Q: What does rSCAN give for Mg2TlAl (space group F-43m)?
A: The DOS within ~0.2 eV of EF is 0.408 states/eV per atom.

Task: estimate the PBEsol result for MgAl2ZrO6 (space group P4/mmm).
Answer: formation energy -2.76 eV/atom

Q: What does PBE+D3(BJ) give for zinc-blende CdO?
A: The Voigt–Reuss–Hill shear modulus is 15.15 GPa, the polycrystalline Young's modulus (Hill) is 43.23 GPa, the elastic stiffness c11 is 105.8 GPa, the elastic stiffness c12 is 94.07 GPa, the elastic stiffness c44 is 28.03 GPa and the isotropic Poisson ratio (VRH) is 0.426.

Task: estimate the PBE result for Sc2SeTe2 (space group P-6m2).
Answer: volume per atom 30.9 Å³ per atom

Q: What does PET-MAD-S 1.6 (machine-learned potential) give for CuSbF4 (space group Cmmm) (remark: without LO-TO splitting)?
A: The maximum zone-center phonon frequency (no LO-TO splitting) is 413 1/cm.

Q: What does PBEsol give for Ba2CaWO6 (space group Fm-3m) (-0.8% biaxial strain in the (001) plane) (remark: doubtful)?
A: The mh* (harmonic average over directions) is 1.672 mₑ.

Task: estimate the GFN1-xTB (tight binding) result for InGaAlP3 (space group P3m1) (-0.75% uniaxial strain along [1-100]) (remark: without LO-TO splitting).
Answer: maximum zone-center phonon frequency (no LO-TO splitting) 389 1/cm

Q: What does PBEsol give for AuPtAl4 (space group Cccm)?
A: The DOS within ~0.4 eV of EF is 0.389 states/eV per atom.

Task: estimate the r2SCAN+rVV10 result for ordered W0.25Mo0.75O3 (space group Pm).
Answer: mh* (harmonic average over directions) 1.740 mₑ

Task: estimate the GFN1-xTB (tight binding) result for Ge.
Answer: volume per atom 24.4 Å³ per atom
When it is measured, the volume is 22.64 Å³/atom (298 K, diffraction).

Q: What does PBE give for ordered Hf0.5Zr0.5GeO4 (space group P-4m2) (on the lattice of HfZrTi2O8)?
A: The ⟨dNN⟩ is 1.977 Å and the avg. NN distance at the Ge site (4 neighbors) is 1.955 Å.

Q: What does PBE+D3(BJ) give for ordered In0.75Ga0.25Te0.5Se0.5 (space group P3m1) (+1.5% biaxial strain in the (0001) plane)?
A: The volume per atom is 31.1 Å³ per atom.

Q: What does PET-OMat-S (machine-learned potential) give for SnSi4C5 (space group I-4m2)?
A: The volume per atom is 11.5 Å³ per atom.

Task: estimate the LAK result for ordered NaTa0.5Nb0.5O3 (space group Pmm2) (at 12 GPa) (remark: doubtful).
Answer: mh* (harmonic average over directions) 1.599 mₑ

Task: estimate the r2SCAN result for ordered PbSe0.6Te0.4 (space group C2/m).
Answer: volume per atom 31.6 Å³ per atom

Task: estimate the PET-OMat-S+D3(BJ) (machine-learned potential) result for ordered AlP0.2As0.8 (space group I-4) (-4.5% biaxial strain in the (001) plane).
Answer: volume per atom 21.2 Å³ per atom

Task: estimate the HSE06 result for a two-dimensional (2D) nanosheet of BiInBr6 (+1.2% biaxial strain in its plane).
Answer: IP 7.79 eV

Q: What does PET-MAD-S 1.6 (machine-learned potential) give for ordered Ga2.5In0.5N2As (space group P3m1) (remark: without LO-TO splitting)?
A: The maximum zone-center phonon frequency (no LO-TO splitting) is 663 1/cm.

Task: estimate the PBE+D4 result for trigonal Se (space group P3221) (+1.6% uniaxial strain along [11-20]).
Answer: strain energy per atom 0.373 meV/atom and stress along the uniaxial loading direction (positive for tension) 0.333 GPa

Q: What does PBEsol give for α-Ti (space group P6_3/mmc)?
A: The softest optical mode frequency at q = 0 (negative if unstable) is 127.3 1/cm.

Q: What does r2SCAN give for CaMnO3 (space group Pnma) (spins ferromagnetic)?
A: The total magnetic moment per atom is 0.60 μB/atom.

Q: What does PBE give for GeSb2Se2Te2 (space group Pmm2)?
A: The lattice parameter along the a axis is 5.871 Å, the cell parameter along the b axis is 5.995 Å, the length of lattice vector c is 12.20 Å, the calculated density is 5.641 g cm⁻³ and the ⟨dNN⟩ is 2.751 Å.

Q: What does GFN1-xTB (tight binding) give for GeSi7C8 (space group P3m1) (-0.75% uniaxial strain along [0001])?
A: The volume per atom is 11.4 Å³ per atom.

Task: estimate the r2SCAN result for m-ZrO2.
Answer: calculated density 5.770 g cm⁻³, ⟨dNN⟩ 2.089 Å, lattice parameter along the a axis 5.156 Å, cell parameter along the b axis 5.229 Å, length of lattice vector c 5.333 Å and cell angle beta (conventional cell) 99.39 °
When it is measured, the density is 5.83 g/cm³ (monoclinic) and a = 5.148, b = 5.203, c = 5.316 Å (on the paper's own axes).

Q: What does PBE+U give for GdCdZn10 (space group Imma)?
A: The total magnetic moment per atom is 0.60 μB/atom.

Task: estimate the HSE06@PBE result for SiMoN2Cl4 (space group Amm2).
Answer: calculated bandgap 3.07 eV

Q: What does MACE-MPA-0 (machine-learned potential) give for ScGa2AlO6 (space group R3)?
A: The Voigt–Reuss–Hill shear modulus is 84.65 GPa, the polycrystalline Young's modulus (Hill) is 220.3 GPa, the elastic stiffness c11 is 347.3 GPa, the elastic stiffness c12 is 159.6 GPa, the elastic stiffness c13 is 103.6 GPa and the elastic stiffness c33 is 266.4 GPa.

Q: What does PET-OMAD-S+D3(BJ) (machine-learned potential) give for CuPt-ordered Ga0.5Al0.5As (space group R3m)?
A: The Voigt–Reuss–Hill shear modulus is 36.98 GPa, the polycrystalline Young's modulus (Hill) is 94.45 GPa, the isotropic Poisson ratio (VRH) is 0.277, the empirically estimated Vickers hardness is 5.584 GPa, the longitudinal sound velocity vl (polycrystalline) is 5.093 km/s and the polycrystalline transverse sound velocity is 2.829 km/s.

Task: estimate the HSE06 result for ordered CsNiCl1.5I1.5 (space group Cm).
Answer: calculated bandgap 2.83 eV

Q: What does rSCAN give for perovskite KZnF3 (space group Pm-3m) (-0.75% uniaxial strain along [001])?
A: The effective mass of electrons is 0.46 mₑ.

Task: estimate the PBEsol result for bcc Fe (space group Im-3m).
Answer: bulk modulus B 227 GPa
Experimentally, it has a bulk modulus of 168 GPa (293 K).

Task: estimate the LDA result for PdCoB2 (space group Pmn2_1) (on the lattice of FeCoB2).
Answer: calculated bandgap 0.00 eV